First-principles data

compound & symmetry & case & method & remark & result & measured \\
\hline
CsNaMgO2 & C2/c & - & r2SCAN+D3(BJ)-ATM & - & electron band mass 0.35 m0 & - \\
ScZrRuPt & I-4m2 & - & HSE & - & theoretical band gap Eg 0.0 eV & - \\
LaHfNO₂ & I2₁2₁2₁ & - & HSE & - & theoretical band gap Eg 3.2 eV & LaHfNO2 (Pnma): band gap 3.35 eV \\
delafossite PdCoO2 & R-3m & +0.75% uniaxial strain along [1-100] & HSE & - & volume per atom 10 Å³/atom & - \\
SrGaTlS₄ & P4/nbm & - & GGA-PBEsol & - & hole effective mass (harmonic mean over directions) 0.972 m0; G_VRH 19.98 GPa; VRH-averaged elastic modulus E 50.48 GPa; elastic stiffness c11 56.29 GPa; elastic stiffness c12 21.54 GPa & - \\
TiV2C2N & C2 & - & SOGGA11 & - & theoretical band gap Eg 0.0 eV & - \\
ordered Sn₀.₈₇₅Ge₀.₁₂₅ & Cm & - & GGA-PBEsol & - & DOS near EF (about ±0.2 eV) 0.088 states/eV per atom & - \\
CsTlHfF₆ & P312 & - & r²SCAN & - & electron band mass 1.27 m0 & - \\
Ca₂La₄CoNi₃ & Cm & +2% biaxial strain in the (001) plane & HSE & - & DOS near EF (about ±0.2 eV) 0.688 states/eV per atom; E_strain 5.207 meV atom⁻¹; mean in-plane stress σ∥ (positive = tensile) 1.436 GPa & - \\
ordered Zr₀.₂₅Ti₀.₇₅Zn & P4mm & - & GGA-PBEsol & doubtful & dimensionless electron–phonon coupling λel-ph 0.586 & - \\
Ca₆Mg₃Ag₂Au & Cmmm & - & PET-OMAD-S (machine-learned potential) & - & formation enthalpy -0.3 eV atom⁻¹ & - \\
In2Ga2S3Se & R3m & - & r2SCAN+rVV10 & doubtful: it includes the strain energy of another functional's geometry & formation enthalpy -0.7 eV atom⁻¹ & - \\